Within r2SCAN, the (210) surface of Sr3Ir4Pb13 [Pm-3n] is found to have a specific surface energy of 0.67 J/m².

triclinic Sc4Hf3O12 [No. 2] was studied in HSE06, where its calculated Eg equals 6.02 eV.

Within r2SCAN, Li5Zr3S8 [R-3m] is found to have a compression modulus of 57 GPa.

3R-copper aluminum dioxide was studied in r2SCAN, where its compression modulus equals 188 GPa. In experiments on it, the bulk modulus is 200 GPa (high-pressure X-ray diffraction).

Within r2SCAN+U, Cu6FeO8 [Fm-3m] is found to have a calculated density of 5.05 g/cm³, an energy relative to the most stable decomposition products of 80 meV per atom and a N(EF) of 0.01 per eV per atom.

monoclinic Y2Al3Si2 [No. 12] was studied in r2SCAN, where its modulus of rigidity equals 71 GPa and its Young's modulus of elasticity equals 170 GPa.

Sr2FeH6 [Fm-3m] was studied in r2SCAN, where its mean ΔE for complete H2 loss equals 1.74 eV per molecule and its total mass fraction releasable as H2 equals 2.55 %.

ZnIn2SnO6 [R3] was studied in AFQMC on cohesion (with the RPA's size correction), where its auxiliary-field QMC cohesive energy E_coh equals 4.468 eV atom⁻¹ and its relative correlation contribution to the cohesive energy equals 45 %.

orthorhombic BaNiGe [No. 62] (double counting: fixed, bands: r2scan, kelvin: 600) was studied in r2SCAN+DMFT at 600 K with a fixed double counting, paramagnetic, where its DMFT-calculated electronic gap of the paramagnet equals 0.0 eV, its m*/m_DFT from DMFT equals 1.16, its DMFT Sommerfeld coefficient per mole of formula units equals 6.0 mJ/(mol K²), its largest long-time local moment (z component, paramagnetic DMFT) equals 0.07 μB and its max. local √⟨m_z²⟩ (DMFT) equals 0.96 μB.

Within r2SCAN+rVV10, triclinic NaHoCl4 [No. 2] (remark: 4f moments left out) is found to have a net magnetic moment μ of 0.00 μB/atom.

Pb4Se3S [P4/mmm] was studied in r2SCAN+rVV10, where its modulus of rigidity equals 31 GPa and its Young's modulus of elasticity equals 78 GPa.

Within r2SCAN, HfVMo [Imma] is found to have a calculated density of 10.62 g/cm³, an energy relative to the most stable decomposition products of -15 meV per atom, an atomisation energy per atom of 5.70 eV atom⁻¹ and a N(EF) of 1.11 per eV per atom.

Within r2SCAN, the (111) cubic strontium dichloride surface is found to have a specific surface energy of 0.23 J/m².

Within r2SCAN, delta-tantalum(III) nitride [No. 225] is found to have a volume per atom of 10.6 Å³ per atom. Experiment gives TaN (P6/mmm) a volume of 11.28 Å³/atom (diffraction).

Within r2SCAN, orthorhombic ScNiH3 [No. 63] is found to have a formation enthalpy of -0.52 eV atom⁻¹.

the (130) orthorhombic Cr3CAs surface [No. 63] was studied in r2SCAN, where its specific surface energy equals 1.13 J/m².

Within r2SCAN+rVV10, tetragonal AgIn3As2S2 [No. 115] is found to have a volume per atom of 26.1 Å³ per atom.

tetragonal ThTc2Si2 [No. 139] was studied in r2SCAN, where its modulus of rigidity equals 34 GPa and its Young's modulus of elasticity equals 94 GPa.

Within r2SCAN+rVV10, triclinic (CH6N3)(N3O4) [No. 2] is found to have a calculated density of 1.82 g/cm³, an energy relative to the most stable decomposition products of 448 meV per atom and an atomisation energy per atom of 3.92 eV atom⁻¹.

orthorhombic RbCrF5 [No. 26] was studied in r2SCAN+U, where its net magnetic moment μ equals 0.00 μB/atom.

Na4AgCl5 [Immm] was studied in HSE06, where its calculated Eg^dir equals 4.73 eV and its calculated band gap with SOC equals 4.26 eV.

Ni8PdS8 [Fm-3m] was studied in r2SCAN, where its net magnetic moment μ equals 0.00 μB/atom.

Ti2CdC [P63/mmc] was studied in r2SCAN, where its modulus of rigidity equals 69 GPa and its Young's modulus of elasticity equals 174 GPa.

Within HSE06, NiWO4 [P2/c] is found to have a largest atomic magnetic moment of 1.72 μB, a spontaneous magnetization of 0.00 T and a magnetic energy difference ΔE = E_other − EFM (lowest-energy other order) of -8 meV per magnetic atom. Experiment gives it an ordered moment of 2.25 μB (for Ni, by neutron diffraction, on a single crystal).

Within r2SCAN, the (312) tetragonal CaCu2Zn9 surface [No. 141] is found to have a specific surface energy of 1.26 J/m².

BaCuScS3 [Cmcm] was studied in r2SCAN, where its energy to release solid elemental sulfur equals 1.52 eV per S atom and its mass of sulfur liberated in step 1 relative to initial sample mass equals 4.7 %.

Within r2SCAN+U, Ag3NiF6 [P21/c] is found to have a modulus of rigidity of 15 GPa and a Young's modulus of elasticity of 43 GPa.

Within BEEF-vdW, cubic MoZn3 [No. 221] (compare: mixture) is found to have a formation energy calculated with the BEEF-vdW functional of -0.031 eV atom⁻¹, a Bayesian error estimate for the energy of formation (BEEF-vdW) of 0.050 eV atom⁻¹, an ensemble spread of the energy of decomposition into competing phases of 47 meV per atom and a fraction of the ensemble in which it is lower in energy than the mixture of competing phases of 52 %.

orthorhombic Mn3CoRh2As3 [No. 38] was studied in r2SCAN, where its calculated Eg equals 0.00 eV.

Within r2SCAN, cubic Ba2CdRuO6 [No. 225] is found to have a calculated Eg of 0.00 eV.

Within r2SCAN+DMFT at 600 K with a fixed double counting, paramagnetic, tetragonal CaLuMn4Si4 [No. 123] (double counting: fixed, kelvin: 600) is found to have a DMFT-calculated electronic gap of the paramagnet of 0.0 eV and a max. local √⟨m_z²⟩ (DMFT) of 2.74 μB.

V3B2 [P4/mbm] was studied in r2SCAN, where its volume per atom equals 9.8 Å³ per atom. Experimentally, it has a volume of 10.02 Å³/atom (diffraction).